We ran GW (G0W0 from LDA) on ZB indium(III) phosphide (-3% uniaxial strain along [110], other dimensions held) and found that its computed E<sub>g</sub> (direct) is 1.031 eV. As measured, unstrained InP (zincblende, F-43m) has a band gap of 1.34 eV (298 K, direct).

When a nanosheet of BiSbI<sub>6</sub> (+1% uniaxial strain along a shortest lattice vector) is calculated with HSE06, the CBM depth below vacuum is 3.96 eV.

We ran r2SCAN on PtSnSe<sub>4</sub> in P-3m1, no. 164 and found that its density of electronic states g(E) within roughly 0.2 eV on either side of the Fermi level is 0.109 states/eV per atom.

We ran LDA on rock-salt nickel(II) oxide (remark: not the ground state) and found that its magnetic moment per atom is 0.00 μ_B/atom.

When TiSSe in P3m1, no. 156 (on the lattice of HfSSe) is calculated with rev-vdW-DF2, the K<sub>0</sub> is 16 GPa.

We ran PBE on InNbO<sub>4</sub> (indium niobate) in Cmmm, no. 65 (+3.6% biaxial strain in the (010) plane, other dimensions held) and found that its strain energy E<sub>s</sub> is 52.23 meV atom⁻¹ and its mean in-plane stress σ<sub>∥</sub> (positive = tensile) is 16.32 GPa.

When PdPt5 in P-6m2 is calculated with SevenNet-l3i5 (machine-learned potential), the K<sub>0</sub> is 215 GPa.

When 3R-MoSSe in R3m, no. 160 (+1% biaxial strain in the (0001) plane) is calculated with HSE06@PBE, the computed energy band gap is 1.09 eV. In the lab, MoSSe (P3m1) shows an optical gap of 1.68 eV (film, 1 layer, photoluminescence).

We ran PBE on a sheet of InSbSeTe2 and found that its lowest q = 0 optical phonon frequency ν<sub>opt</sub> (minus sign if imaginary) is 32.10 1/cm.

When MnTiCa<sub>2</sub>O<sub>6</sub> in Fm-3m, no. 225 is calculated with HSE06 (remark: not the ground state), the magnetic moment per atom is 0.30 μ_B/atom.

We ran PBE on hexagonal delafossite CuScO<sub>2</sub> (+1.6% biaxial strain in the (0001) plane) and found that its (0001) out-of-plane strain is -0.856 %.

When AlTaO<sub>4</sub> (aluminium tantalate) in Cmmm, no. 65 (+2% biaxial strain in the (100) plane, other dimensions held) is calculated with PBE, the lowest q = 0 optical phonon frequency ν<sub>opt</sub> (minus sign if imaginary) is -44.45 1/cm, the ε<sub>∞</sub> (isotropic average) is 4.673 and the zero-frequency electronic refractive index (directional average) is 2.162.

When Ga2AlAs3 in P3m1 (-1.5% biaxial strain in the (0001) plane) is calculated with PET-OMat-S (machine-learned potential), the V/N is 23.2 Å³/atom.

When NaTaSO2 in P4/mmm is calculated with r2SCAN, the conduction-band effective mass is 0.31 m_0.

We ran SevenNet-l3i5 (machine-learned potential) on Ti<sub>5</sub>Hf<sub>3</sub>N<sub>8</sub> in P-4m2, no. 115 and found that its Debye temperature Θ<sub>D</sub> from the average sound velocity is 585.4 K.

We ran PBEsol on ScCrFeCoO6 in R3 (+1.5% shear strain between [1-100] and [0001]) and found that its avg. NN distance r<sub>NN</sub> is 1.937 Å, its shortest Fe nearest-neighbour distance is 1.955 Å and its longest Fe–neighbour distance in the first coordination sphere is 2.127 Å.